We ran DFT-LDA on TaNbAsP in Imm2 and found that its average volume per atom is 16.0 Å3/atom.

We ran SevenNet-0 (machine-learned potential) on tetragonal scandium zinc nickel boride ScZn2NiB in P4/mmm, no. 123 and found that its average volume per atom is 13.4 Å3/atom.

When tetragonal barium strontium zirconium oxide Ba4Sr2ZrO8 in I4/mmm, no. 139 is calculated with GGA-PBEsol, the average volume per atom is 19.3 Å3/atom.

We ran r2SCAN meta-GGA on trigonal SrLaIr intermetallic in P3m1, no. 156 and found that its average volume per atom is 36.3 Å3/atom.

When orthorhombic strontium bismuth indium sulfide Sr2BiInS5 in Cmc21, no. 36 is calculated with PET-OMat-S+D3(BJ) (machine-learned potential), the average volume per atom is 24.6 Å3/atom.

When chalcopyrite cadmium germanium arsenide in I-42d, no. 122 is calculated with HSE06 hybrid DFT, the average volume per atom is 25.3 Å3/atom.

We ran MACE-MPA-0 (machine-learned potential) on triclinic Mg5CdS2Se4 in P1, no. 1 and found that its average volume per atom is 26.3 Å3/atom.

We ran BEEF-vdW on tetragonal TaNbCo4Al6 intermetallic in I4/mmm, no. 139 (-1% isotropic strain within the (100) plane) and found that its average volume per atom is 13.2 Å3/atom.

When SrMgPtGe2 in I-4m2 (+0.75% biaxial strain in the (001) plane) is calculated with HSE06 hybrid DFT, the average volume per atom is 20.7 Å3/atom.

When MgPd5 in Cmmm (+2.4% biaxial strain in the (001) plane) is calculated with r2SCAN meta-GGA, the average volume per atom is 15.2 Å3/atom.

We ran GGA-PBEsol on NaCl-type barium telluride and found that its average volume per atom is 41.8 Å3/atom. Experiment gives it a volume of 42.62 Å³/atom (diffraction).

When AlBN2 in Cm (-0.5% biaxial strain in the (010) plane) is calculated with SCAN+rVV10, the average volume per atom is 8.5 Å3/atom.

We ran DFT-LDA on CsK2InCl6 in R3 (-2% biaxial strain in the (0001) plane) and found that its average volume per atom is 30.6 Å3/atom.

We ran HSE06+D3(BJ) on trigonal HfPtS3Se in P3m1, no. 156 and found that its average volume per atom is 20.1 Å3/atom.

We ran GGA-PBEsol on tetragonal In2AlAs2Sb in I-4m2, no. 119 (at 4.5 GPa) and found that its average volume per atom is 26.3 Å3/atom.

We ran r2SCAN+rVV10+SOC on Cu2Au2Ag in C2/c and found that its average volume per atom is 14.9 Å3/atom.

When monoclinic CaNb2O6 (calcium metaniobate) in C2/m, no. 12 (+0.5% isotropic strain within the (001) plane) is calculated with GGA-PBEsol, the average volume per atom is 13.7 Å3/atom. Measurements on unstrained CaNb2O6 (Pbcn) find a volume of 12.41 Å³/atom (diffraction).

When V7Pt in I4/mmm is calculated with r2SCAN+SOC, the average volume per atom is 13.3 Å3/atom.

When rhombohedral tin silicide SnSi4 in R-3m, no. 166 is calculated with PET-OMat-S (machine-learned potential), the average volume per atom is 23.2 Å3/atom.

We ran MS-PBEl on cubic InZn2Sn intermetallic in Fm-3m, no. 225 and found that its average volume per atom is 21.0 Å3/atom.

We ran r2SCAN meta-GGA on monoclinic ScIn2Te2S2 in Cm, no. 8 and found that its average volume per atom is 27.1 Å3/atom.

We ran GGA-PBEsol on monoclinic NiRu3 intermetallic in C2/m, no. 12 and found that its average volume per atom is 12.7 Å3/atom.

We ran HSE06+D3(BJ) on monoclinic Si2STeSe2 in Cm, no. 8 and found that its average volume per atom is 27.5 Å3/atom.

We ran vdW-DF3-opt2 on rhombohedral GeSi8C in R3m, no. 160 and found that its average volume per atom is 18.6 Å3/atom.

We ran HSE06 hybrid DFT on monoclinic cesium rubidium zinc iodide CsRbZn2I6 in Cm, no. 8 and found that its average volume per atom is 48.7 Å3/atom.

When zinc blende silicon carbide is calculated with r2SCAN meta-GGA, the average volume per atom is 10.3 Å3/atom. In the lab, it shows a volume of 10.35 Å³/atom (diffraction).

When orthorhombic Ta3Nb2Bi intermetallic in Cmmm, no. 65 is calculated with GGA-PBEsol, the average volume per atom is 18.6 Å3/atom.

When monoclinic KNaMg2Ge4O10F2 in C2/m, no. 12 is calculated with r2SCAN+rVV10, the average volume per atom is 13.1 Å3/atom.

When rhombohedral scandium indium sulfide Sc2In2S in R-3m, no. 166 (uniaxial strain ∥ [11-20]: -1%) is calculated with r2SCAN meta-GGA, the average volume per atom is 22.5 Å3/atom.

When alpha-TiPt (uniaxial strain ∥ [001]: +4.5%) is calculated with HSE12s+SOC, the average volume per atom is 15.5 Å3/atom. Measurements on unstrained TiPt (Pm-3m) find a volume of 16.26 Å³/atom (diffraction).

We ran TM on tetragonal Mg2PtPd intermetallic in P4/mmm, no. 123 and found that its average volume per atom is 15.4 Å3/atom.

When cubic titanium platinum silicide TiPtSi in F-43m, no. 216 (at 2 GPa) is calculated with r2SCAN meta-GGA, the average volume per atom is 16.7 Å3/atom.